compound, symmetry, case, lab value, functional, remark, result
SnGe5Si2, R3m, -1.5% biaxial strain in the (0001) plane, -, r²SCAN, -, DOS near EF (about ±0.2 eV) 0.047 states/eV per atom
CaMg2Bi2, P-3m1, -0.5% biaxial strain in the (0001) plane, unstrained CaMg2Bi2 (P-3m1): volume 29.76 Å³/atom (diffraction), PBE+D3(BJ), -, V/N 29.3 A^3/atom
Sr2LaFeO6, R-3, -, -, PBEsol+U, -, largest local spin magnetic moment μ_spin 2.863 μ_B
ordered Na0.5Li0.5BF4, Amm2, "biaxial ε∥ = +0.5%, (010) plane", -, GGA-PBEsol, doubtful, direction-averaged hole mass mh (harmonic mean) 6.088 mₑ
titanium diselenide (TiSe2), Pca21, under 2 GPa pressure, TiSe2 (P-3m1) at ambient pressure: volume 21.60 Å³/atom (diffraction), SevenNet-0 (machine-learned potential), -, V/N 20.3 A^3/atom
Fe4Ni, Fmmm, -2% biaxial strain in the (001) plane, -, GGA-PBEsol, -, DOS near EF (about ±0.2 eV) 1.050 states/eV per atom; spin polarisation of the electronic states near the Fermi level 7.41 %; largest local spin magnetic moment μ_spin 2.251 μ_B; strain energy 11.45 meV/atom; avg. in-plane stress (+ = tension) -8.607 GPa
SnGeSi5C5, Cm, "biaxial ε∥ = +1%, (001) plane", -, vdW-DF-cx, -, DOS near EF (about ±0.4 eV) 0.153 states/eV per atom
HfSn3Se8, I-42m, "biaxial ε∥ = -1.5%, (001) plane", -, GGA-PBEsol, -, strain component in the direction normal to (001) 1.797 %
NbSnS2Se2, P3m1, -, -, r2SCAN+rVV10, -, calculated electronic band gap 0.00 eV
RhCo3, Pmm2, [001] axis strained uniaxially by +1.5%, -, GGA-PBE, -, DOS near EF (about ±0.2 eV) 1.061 states/eV per atom; mean magnitude of the group velocity on the Fermi surface 2.852 10⁵ m/s; spin polarisation of the electronic states near the Fermi level -35.51 %; largest local spin magnetic moment μ_spin 1.784 μ_B; strain energy 2.156 meV/atom; applied uniaxial stress (σ > 0 for tension) 3.884 GPa
ordered Ga0.5Al0.5P0.25Sb0.75, P-4m2, -, -, MACE-MPA-0 (machine-learned potential), -, V/N 27.4 A^3/atom
ordered VW0.5Mo0.5S4, Pmm2, -, -, PBE+D3(BJ), -, largest V–ligand distance in the first coordination shell 2.363 angstrom